Formula & Space group & Case & Functional & Largest on-site spin moment [Bohr magnetons] & Magnetocrystalline anisotropy energy (MAE, easy axis positive) [meV/atom] & K_MCA (> 0 for an easy axis) [MJ/m³] & Orbital moment m_orb of the most strongly magnetic element [Bohr magnetons] & Strain energy [meV/atom] & σ (uniaxial, tension positive) [GPa] & experiment \\
\hline
thallium manganese trifluoride & Pm-3m & uniaxial ε_[001] = +2%, ε⊥ = 0 & PBEsol & 4.485 & -0.001 & -0.015 & 0.000 & 1.412 & 2.123 & unstrained TlMnF3 (Pm-3m): ordered moment = 4.9 μB (for Mn, neutron powder diffraction) \\